We ran LDA on the neutral N vacancy (site 1 of 6) in Ga1 In2 N3 [P3m1] (36-atom supercell, elemental reference states) and found that its energy of formation is 1.9 eV.
When Sb substituting for Si in β-Si3N4 [P63/m] (1 in 12) is calculated with PBE+D3(BJ) (remark: doubtful), the total spin magnetic moment of the cell is 0.500 μB and the largest local spin magnetic moment μ_spin is 0.242 μB.
We ran r2SCAN on MnNiAlSi [F-43m] (remark: doubtful: it includes the strain energy of another functional's geometry) and found that its heat of formation is -0.3 eV/atom.
We ran PBEsol on a (1 1 0) slab of TiS2 (titanium disulfide) [I-42d] (film thickness 7.6 Å) (remark: doubtful: the cells may differ in a second way, such as a distortion that only some of them made, so their differences needn't come from the stated change) and found that its E_vac − E_VBM is 6.5 eV.
We ran CHGNet 0.3.0 (machine-learned potential) on rhombohedral Sb [R-3m] and found that its mean atomic volume is 31 Å³/atom. When Sb (R-3m) is measured, the volume is 30.21 Å³/atom (299 K, diffraction).
When a (10-10) slab of Ag1 Ge1 Sc1 [P-62m] (film thickness 3.9 Å) is calculated with PBEsol, the average nearest-neighbor distance is 2.662 Å, the film thickness t from the outermost nuclear positions is 2.948 Å and the shortest interatomic distance is 2.576 Å.
We ran PBEsol on a (0 0 1) slab of O6 Si2 Sn1 Zn1 [C2/c] (film thickness 7.7 Å) and found that its E_vac − E_CBM is 3.5 eV.
When Al6P3SbAs2 [C2] is calculated with PET-MAD-S 1.6 (machine-learned potential), the mean atomic volume is 23 Å³/atom.